We ran r2SCAN on a (114)-oriented scheelite-type yttrium orthovanadate surface and found that its surface formation energy is 1.00 J/m2.
When CaSnCl₄ (calcium tin chloride) (#12) is calculated with AMSET without the carriers' screening of phonons (r2SCAN's bands fitted to HSE06's, with spin-orbit coupling), the ratio of POP to total scattering rate for electrons in the pristine crystal at T = 900 K is 90 %, the AMSET n-type PF_best/PF_worst at 900 K and the optimal doping for the best axis is 81.3, the maximum n-type power factor along the best axis at 900 K (AMSET) is 3.5 μW/(cm K²), the electron conductivity σn at 900 K (10¹⁹ electrons/cm³, AMSET) is 1 S/cm and the μn from AMSET at 900 K and 10¹⁹ electrons/cm³ is 1 cm²/(V s).
We ran r2SCAN on the (001) facet of BaBiO(BO₃) (#62) and found that its surface formation energy is 0.42 J/m2.
When iridarsenite (iridium diarsenide) (#14) (bands: hse06, direction: fastest, kelvin: 300, field: 100, length: 50, mass: 0.5) is calculated with ensemble Monte Carlo (on r2SCAN's valleys corrected by HSE06, with an input set by hand) (remark: with an input chosen by hand), the drift velocity of electrons in an electric field of 100 kV/cm is 0.41 10⁷ cm/s, the ensemble-averaged electron energy at a field strength of 100 kV/cm is 0.105 eV, the transient electron drift velocity averaged over the initial 50 nm at 100 kV/cm is 0.42 10⁷ cm/s and the Monte Carlo electron mobility along the field is 85 cm²/(V s).
We ran r2SCAN, of the electrons alone, at long wavelengths on CuPt-ordered GaAlAs2 (R3m) and found that its Δn is 0.025 and its real part of the refractive index is 3.117.
When Er4SiTe3 (Cmmm) is calculated with r2SCAN+rVV10, the cell volume per atom is 27.2 A^3/atom.
We ran r2SCAN+U on K3Ni2F7 (I4/mmm) and found that its bulk modulus K is 64 GPa.
We ran linear response in r2SCAN on Nb₅B₆ (niobium boride) (#65) and found that its total EPC strength is 0.33.
When Ag₂MgGeS₄ (#82) is calculated with AMSET without the carriers' screening of phonons (r2SCAN's bands fitted to HSE06's, with spin-orbit coupling), the ratio of POP to total scattering rate for electrons in the pristine crystal at T = 600 K is 89 %, the AMSET n-type PF_best/PF_worst at 600 K and the optimal doping for the best axis is 1.0, the maximum n-type power factor along the best axis at 600 K (AMSET) is 4.1 μW/(cm K²), the electron conductivity σn at 600 K (10¹⁹ electrons/cm³, AMSET) is 83 S/cm and the μn from AMSET at 600 K and 10¹⁹ electrons/cm³ is 52 cm²/(V s).
When a (102)-oriented Ga₂GeSe surface (#122) is calculated with r2SCAN+rVV10, the surface formation energy is 0.81 J/m2.
We ran Meep, on r2SCAN on the Ca-Mg-Ag compound CaMg₄Ag₂ (#139) and found that its contrast for dense lines and spaces on the mask is 95.5 % and its mask's best-focus shift between two pitches is 19.9 nm.
When Ba₇In₃O₂ (barium indium oxide) (#65) is calculated with r2SCAN+rVV10, for the best-conducting or the mean polarisation (remark: above a zero of ε1 at 0.45 eV that is too damped to count), the first plasmon energy Ep (best-conducting or mean polarisation) is 6.15 eV.
When CuZn₂BO₄ (#121) is calculated with HSE06, the calculated electronic band gap is 1.78 eV.
When BaAg₂MnV₂O₈ (#147) is calculated with harmonic phonons (r2SCAN+U, with PBEsol+U's Born charges), the minimum Γ-point optical phonon frequency using r2SCAN with a Hubbard U correction (imaginary modes negative) is 33 1/cm, the ω_max(Γ) (r2SCAN+U, no LO-TO splitting) is 879 1/cm, the lowest phonon frequency at cell-doubling wave vectors (r2SCAN+U, negative if imaginary) is -24 1/cm, the wavenumber of the largest imaginary mode at the r²SCAN+U level (written as negative, 0 if absent) is -24 1/cm and the maximum phonon frequency (r2SCAN+U) is 930 1/cm.
When Mg₂VN₃ (magnesium vanadium nitride) (#36) is calculated with r2SCAN, the cell volume per atom is 12.0 A^3/atom.
When Y₄O₄S₃ (#8) is calculated with an independent-particle absorption spectrum (r2SCAN, shifted to HSE06's gap), the calculated energy of the absorption threshold above the fundamental gap is 0.10 eV, the birefringence at 589 nm is 0.758 and the refractive index at 589 nm is 2.46.
We ran Boltzmann equation in r2SCAN on KScGe₂O₆ (#15) and found that its Wigner coherence term as a fraction of the total lattice thermal conductivity at 300 K (r2SCAN, Boltzmann transport) is 8.06 %, its highest-to-lowest directional ratio of lattice thermal conductivity κl at 300 K obtained by solving the BTE with r2SCAN force constants is 1.21, its minimum principal component of κph(300 K) from the BTE at the r²SCAN level is 5.08 W/m-K, its r2SCAN BTE mode-averaged phonon linewidth normalized by frequency at 300 K is 1.60 % and its r2SCAN direction-averaged lattice thermal conductivity κL at 300 K is 5.49 W/m-K.
When Cu₂FeGeSe₄ (#121) is calculated with r2SCAN, the maximum atomic magnetic moment μ_max is 3.28 μ_B, the saturation magnetisation μ_0M_s is 0.00 T and the ferromagnetic stabilization energy relative to the lowest competing magnetic order is -19 meV per magnetic atom.
When Ti2CN (R-3m) is calculated with r2SCAN, from the optical spectrum, the ħω_p (Drude) is 6.35 eV.
We ran AMSET without the carriers' screening of phonons (r2SCAN's bands fitted to HSE06's, with spin-orbit coupling) on In₂GeS (#122) and found that its fraction of hole scattering due to polar phonons in the pure crystal at 600 K is 88 %, its AMSET p-type PF_best/PF_worst at 600 K and the optimal doping for the best axis is 1.3, its AMSET best-axis power factor S²σ at optimal hole doping at 600 K is 44.6 μW/(cm K²), its AMSET electrical conductivity at 600 K for a hole concentration of 10¹⁹ cm⁻³ is 18 S/cm and its hole mobility at p = 10¹⁹ cm⁻³ and 600 K (AMSET) is 11 cm²/(V s).
When promethium(III) sulfide (#167) is calculated with r2SCAN, the frequency of the lowest-lying optical mode is 70 1/cm and the spectral width with ε′ < 0 between 770 and 1250 cm⁻¹ is 0 1/cm.
We ran r2SCAN+rVV10 on CdIn₂Se₂S₂ (#216) and found that its calculated Eg^dir is 1.33 eV.
We ran r2SCAN on Lu₆Te₂S (#14) and found that its cell volume per atom is 25.7 A^3/atom.
When the (0001) facet of La-Rh compound La₂Rh (#166) is calculated with r2SCAN, the surface formation energy is 0.35 J/m2.
We ran r2SCAN+rVV10 on LiHgI₃ (lithium mercury iodide) (#36) and found that its minimum optical phonon frequency at q = 0 is 18 1/cm and its highest zone-centre vibrational frequency including the LO shift is 235 1/cm.
We ran r2SCAN on ZnAl₂GeN₄ (#31) (temperature: 300) and found that its phonon thermal conductivity along the c axis at 300 K from r2SCAN Boltzmann transport calculations is 75.94 W/m-K.
When ScNb3C4 (Pm-3m) is calculated with r2SCAN, the calculated electronic band gap is 0.00 eV.
We ran r2SCAN on the (103) facet of CdBeO₂ (cadmium beryllium oxide) (#122) and found that its surface formation energy is 1.23 J/m2.
When Cu2BeSnS4 (I-4) (temperature: 300) is calculated with r2SCAN, the LTC in the direction of easiest heat flow at 300 K from the phonon Boltzmann equation at the r2SCAN level is 6.97 W/m-K, the isotopically pure average lattice thermal conductivity at 300 K (r2SCAN, BTE) is 7.01 W/m-K, the τ_4ph⁻¹/τ_tot⁻¹ for heat-carrying modes (r2SCAN-BTE, T = 300 K) is 13.2 %, the MFP below which phonons contribute 50% of κ_lat at 300 K (r²SCAN, BTE) is 134.5 nm, the aa component of the lattice thermal conductivity tensor at 300 K (BTE with r2SCAN force constants) is 6.91 W/m-K and the b-axis lattice thermal conductivity at 300 K from the Boltzmann transport equation with r2SCAN is 6.91 W/m-K.
We ran vdW-DF-cx on As3Se2 (R-3m) and found that its ρ is 5.90 g/cm^3, its energy above the convex hull of competing phases is 44 meV atom⁻¹ and its electronic density of states at the Fermi level N(EF) is 0.45 per eV per atom.
We ran Boltzmann equation in PET-OMat, on a structure that the potential relaxed and DFT didn't on terbium gallium borate (#155) (temperature: 300) and found that its coherence fraction κC/κL at 300 K (MLIP, BTE) is 16.65 %, its 4ph share of the total scattering rate of heat-carrying phonons at 300 K (phonon BTE with an ML potential) is 11.9 %, its phonon mean-free-path at a normalised accumulated thermal conductivity of 0.5 at 300 K (Peierls–Boltzmann equation, ML interatomic potential) is 7.4 nm, its aa component of the lattice thermal conductivity tensor at 300 K (phonon Boltzmann equation, ML interatomic potential) is 2.92 W/m-K, its b-axis lattice thermal conductivity at 300 K (machine-learned interatomic potential, phonon BTE) is 2.92 W/m-K and its c-axis lattice thermal conductivity at 300 K from the Boltzmann transport equation with a machine-learned potential is 4.34 W/m-K.
We ran r2SCAN+rVV10, harmonic on tetradymite-type Sb₂Te₂Se (element: Sb) and found that its min. optical phonon freq. at Γ (DFT-r2SCAN, neg. if imag.) is 44 1/cm, its frequency of the top phonon branch at Γ at the r2SCAN level, ignoring LO-TO splitting is 184 1/cm, its ω_min at cell-doubling q-points (r2SCAN, negative if imaginary) is 16 1/cm, its r2SCAN most negative phonon frequency (0 if no imaginary modes) is 0 1/cm, its ω_max (r2SCAN) is 186 1/cm and its r²SCAN mean phonon frequency is 95 1/cm. As measured, it has a highest zone-centre phonon of 168 cm⁻¹ (rhombohedral tetradymite-type, 300 K, polarised micro-Raman).